First-principles data

According to CHGNet 0.3.0 (machine-learned potential), Sc₂O₃ [P6₃mc, no. 186] (at a pressure of 12 GPa) has a V/N of 10.6 Å³/atom. When Sc2O3 (Ia-3) at ambient pressure is measured, the volume is 11.92 Å³/atom (diffraction).

At the PET-OMat-S (machine-learned potential) level, Heusler Co₂MnGe ((001) biaxial strain, ε = +0.8%) shows a V/N of 11.9 Å³/atom.

According to PET-OMat-S (machine-learned potential), VIr₂HfO₈ [C222, no. 21] has a V/N of 12.6 Å³/atom.

According to r²SCAN, TiTa7 [P4/mmm] has a V/N of 18.0 Å³/atom.

According to MACE-MPA-0 (machine-learned potential), Hf₂NbV₃N₆ [P3m1, no. 156] has a V/N of 10.2 Å³/atom.

According to r2SCAN+rVV10, Y2Cu2In [P4/mbm] (+2.4% uniaxial strain along [110]) has a V/N of 21.0 Å³/atom.

At the HSEsol level, MnCuSrGe₂ [I-4m2, no. 119] (+1% axial strain in the [001] direction) (remark: doubtful) shows a V/N of 19.3 Å³/atom.

At the SevenNet-l3i5 (machine-learned potential) level, AlSc₃Zn₂O₈ [R-3m, no. 166] shows a V/N of 11.6 Å³/atom.

According to GGA-PBEsol, NiV2MoO6 [R3] (remark: not the ground state) has a V/N of 9.6 Å³/atom.

According to r2SCAN+D3(BJ), PbSn₃In₄Te₄ [Pm, no. 6] has a V/N of 36.4 Å³/atom.

According to rVV10, C₃H₂₀N₄O₁₀ [Fmm2, no. 42] (at a pressure of 2 GPa) has a V/N of 7.6 Å³/atom. In the lab, C3H20N4O10 (Fmm2) at ambient pressure shows a volume of 8.10 Å³/atom (diffraction).

At the SevenNet-0 (machine-learned potential) level, Al6S2OSe6 [Imm2] shows a V/N of 24.4 Å³/atom.